First-principles data

According to r2SCAN, SmGaSb2 (C2221, #20) has a volume per atom of 26 Å^3/atom. When it is measured, the volume is 25.77 Å³/atom (295 K, diffraction).

At the r²SCAN+rVV10 level, HgZnBe2Te4 (P-4m2, #115) shows a ΔHf of -0.4 eV atom⁻¹.